DFT results

ordered InTe₀.₅Se₀.₅ (No. 166) / optB88-vdW / near-Fermi-level density of states (DOS, window half-width ≈ 0.4 eV) 0.482 states/eV per atom
LaPdSi (No. 198) / PBEsol / near-Fermi-level density of states (DOS, window half-width ≈ 0.4 eV) 0.562 states/eV per atom / shear modulus (VRH average) 21.54 GPa / E_VRH 60.24 GPa / stiffness matrix element C11 114.7 GPa / stiffness matrix element C12 90.90 GPa / stiffness matrix element C44 31.99 GPa
Hf₂ZrSnS₈ (No. 12), sheet, 1-layer / r2SCAN+D3(BJ)-ATM+SOC / electron affinity (EA) 5.52 eV
Pt₃Au₂ (No. 166) / TASK / near-Fermi-level density of states (DOS, window half-width ≈ 0.2 eV) 0.898 states/eV per atom
Sr₂FeAlO₆ (No. 123), neutral Al vacancy, 40-atom simulation cell / r2SCAN / near-Fermi-level density of states (DOS, window half-width ≈ 0.4 eV) 0.498 states/eV per atom / DOS spin polarization near EF -17.58 % / maximum local spin moment 2.799 μ_B
UAsTe (No. 129) / PBEsol / near-Fermi-level density of states (DOS, window half-width ≈ 0.2 eV) 2.579 states/eV per atom / DOS spin polarization near EF 87.62 % / maximum local spin moment 2.018 μ_B; vs experimental value: UAsTe (I4/mmm): ordered moment 1.59 μB (for U, 4.2 K, neutron powder diffraction)
La₃NiCu₃ (No. 2), Fe replacing Cu (next to 2 Cu), 1-in-12 replacement / HSE06 / near-Fermi-level density of states (DOS, window half-width ≈ 0.4 eV) 0.564 states/eV per atom
CuInSn (No. 129) / N12 / formation energy -0.01 eV atom⁻¹